FeBr₃ [R3̄] was studied in HSE06 hybrid DFT, where its calculated energy band gap equals 2.0 eV.

An atomically thin sheet of ordered W₀.₅Mo₀.₅S₂ [Pm] (N = 2 layers) was studied in HSE06@PBE, where its calculated energy band gap equals 1.8 eV. Experiment gives W0.5Mo0.5S2 (alloy, P63/mmc) a band gap of 2.2 eV (1 layer, 300 K, scanning tunnelling spectroscopy).